Simulation summary

| Formula | Space group | Functional | Remark | Formation enthalpy [eV atom⁻¹] | lab value |
|---|---|---|---|---|---|
| GeSi3TaTi3 | Pm | AM05 | doubtful: it includes the strain energy of another functional's geometry | -0.53 | - |
| AlGa3In2N6 | Cm | MACE-MPA-0+D3(BJ) (machine-learned potential) | - | -0.57 | - |
| MoS4W | P-6m2 | PBE+D3(BJ) | - | -0.98 | - |
| Bi2GeTe4 | I-4m2 | PET-OMat-S (machine-learned potential) | - | -0.05 | Bi2GeTe4 (alloy, R-3m): formation enthalpy = -114 kJ/mol (quantitative DTA) |